Simulation summary

Compound, Symmetry, Case, measured, Method, Remark, Result
La₄SbBi₃, "Pm3̄m, #221", -, -, AM05, without LO-TO splitting, top zone-centre optical mode 124 cm^-1
tetragonal rutile SnO₂, -, -, volume 11.92 Å³/atom (diffraction), GGA-PBEsol, -, volume per atom 12.7 A^3/atom
ordered Mg₀.₅Zn₀.₅Se, "P3m1, #156", "ε_[0001] = +0.75%, uniaxial", -, GGA-PBEsol, without LO-TO splitting, top zone-centre optical mode 290 cm^-1
HfMoSi₂, "Pmm2, #25", -, -, SevenNet-l3i5 (machine-learned potential), doubtful: it relaxed to a cell whose proportions differ from the given one's by over 8%; without LO-TO splitting, top zone-centre optical mode 368 cm^-1
ordered W₀.₅Mo₀.₅O₃, "P4mm, #99", at p = 1.5 GPa, -, GGA-PBE, -, volume per atom 14.2 A^3/atom
CdBe₅Se₆, "P3m1, #156", -, -, PET-OMAD-S (machine-learned potential), -, Hill shear modulus 38.71 GPa; modulus of elasticity (Hill average) 97.80 GPa; C11 117.2 GPa; C12 42.47 GPa; C13 34.46 GPa; C33 167.2 GPa
Cu2ZnSnSe4, I-42m, +0.75% biaxial strain in the (100) plane, unstrained Cu2ZnSnSe4 (I-42m): volume 22.93 Å³/atom (diffraction), GGA-PBEsol, -, volume per atom 22.8 A^3/atom
SnGe₆Pb, "Pm, #6", +2% (100) biaxial strain, -, GGA-PBE, -, volume per atom 28.6 A^3/atom